MnSn2 [I4/mcm, No. 140]; MS2; density of electronic states g(E) within roughly 0.4 eV on either side of the Fermi level: 0.617 states/eV per atom; spin polarization P close to the Fermi level: -16.35 %; maximum local spin moment: 2.881 μB; vs experimental value: ordered moment = 2.33 μB (for Mn)
YCu2Al3 [P6/mmm, No. 191]; DFT-LDA; density of electronic states g(E) within roughly 0.2 eV on either side of the Fermi level: 0.251 states/eV per atom
RuIr3Ga4 [Im-3m, No. 229]; hybrid DFT (HSE06); density of electronic states g(E) within roughly 0.4 eV on either side of the Fermi level: 0.136 states/eV per atom
CO2 [C2], -1% biaxial strain in the (001) plane; DFT (PBEsol); E(ε) − E(0): 1.671 meV per atom; mean in-plane normal stress in the tension-positive convention: -2.945 GPa
Ga3Al2Bi5 [C2]; r2SCAN+D4; atomic volume: 31.8 A^3/atom
Cd2SnSeS3 [Cm]; hybrid DFT (HSE06) (remark: doubtful: it includes the strain energy of another functional's geometry); energy relative to the composition-weighted average of Cd2SnSe4 and Cd2SnS4 in their I-42m forms: 1.374 meV per atom
HfZr2Co3Zn3In3 [Imm2, No. 44], biaxial ε∥ = +1%, (001) plane; hybrid DFT (HSE06) (remark: doubtful: the gap is so narrow that the bands may be crossed or inverted); calculated bandgap: 0.12 eV
MgPt3O6 [Cmmm, No. 65]; WC; calculated bandgap: 0.30 eV